Simulation summary

At the r2SCAN level, SrPt2Al2 intermetallic [No. 139] shows a volume of 20.3 Å³ per atom.
At the r²SCAN+D4 level, W2Mo3Se2S8 [No. 156] shows a volume of 18.7 Å³ per atom.
At the HSE06 level, AlBN2 [No. 26] shows a volume of 8.0 Å³ per atom.
At the LDA level, CsCd2 [Pmmn] shows a volume of 35.0 Å³ per atom.
At the r2SCAN level, Ba9H4F14 [No. 107] shows a volume of 20.0 Å³ per atom.
According to r2SCAN, SrMg2Se3 [Cmc21] has a volume of 29.9 Å³ per atom.
According to r2SCAN, Ca2PtIn intermetallic [No. 225] has a volume of 23.9 Å³ per atom.
At the HSE06 level, CaZnO2 (calcium zinc oxide) [No. 123] shows a volume of 12.4 Å³ per atom.
At the HSE06 level, Bi2CdHfO6 (bismuth cadmium hafnium oxide) [No. 146] shows a volume of 15.0 Å³ per atom.
According to r2SCAN, LiBeB2N3 [No. 8] has a volume of 9.5 Å³ per atom.
According to PBEsol, Sc3Zr [P63/mmc] has a volume of 23.1 Å³ per atom.
According to r2SCAN, Ba5Ge3 (barium germanide) [No. 140] has a volume of 38.1 Å³ per atom. Measurements on Ba5Ge3 (P4/ncc) find a volume of 37.54 Å³/atom (298 K, diffraction).
According to PBEsol, MgNiSb (magnesium nickel antimonide) [No. 62] has a volume of 18.1 Å³ per atom.
According to r2SCAN, Pb3GeO5 [No. 4] has a volume of 17.2 Å³ per atom. As measured, Pb3GeO5 (P21) has a volume of 16.69 Å³/atom (diffraction).
According to r²SCAN+rVV10, CaPtH6 (calcium platinum hydride) [No. 216] has a volume of 11.0 Å³ per atom.
According to PBEsol, CaPd2B2C [No. 139] has a volume of 12.5 Å³ per atom.
According to r²SCAN+rVV10, Li4PtH4 [I4/m] has a volume of 9.1 Å³ per atom.
According to PBEsol, SrCa2Hg2 [I4/mmm] has a volume of 30.3 Å³ per atom.
According to r2SCAN, LaSn2Bi intermetallic [No. 123] has a volume of 29.1 Å³ per atom.
According to r2SCAN, YThH4 (yttrium thorium hydride) [No. 123] has a volume of 12.7 Å³ per atom.
According to r2SCAN, Hg3TiMoO2F8 [Pc] has a volume of 17.3 Å³ per atom.
At the r2SCAN level, La5ThIn2 intermetallic [No. 123] shows a volume of 32.2 Å³ per atom.
According to r2SCAN, AuScTe [R-3m] has a volume of 28.3 Å³ per atom.
At the r2SCAN level, LaRhH3 (lanthanum rhodium hydride) [No. 221] shows a volume of 10.9 Å³ per atom.
According to r2SCAN, KNaSb2S4 [P1] has a volume of 28.3 Å³ per atom.
According to r²SCAN+rVV10, KZr2(AsO4)3 [R-3c] has a volume of 16.3 Å³ per atom.
At the r2SCAN level, ErCCl [No. 12] shows a volume of 19.8 Å³ per atom.
At the PBEsol level, YAlC (yttrium aluminum carbide) [No. 63] shows a volume of 16.0 Å³ per atom.
At the r²SCAN+rVV10 level, TiCuBe2 intermetallic [No. 123] shows a volume of 11.1 Å³ per atom.
According to r2SCAN, NaVO3 [Cc] has a volume of 11.1 Å³ per atom. In experiments on NaVO3 (Pnma), the volume is 13.85 Å³/atom (diffraction).
According to r2SCAN, W2Ir3Zn intermetallic [No. 187] has a volume of 14.6 Å³ per atom.
At the r²SCAN+rVV10 level, Ba2PtTe [R-3m] shows a volume of 37.2 Å³ per atom.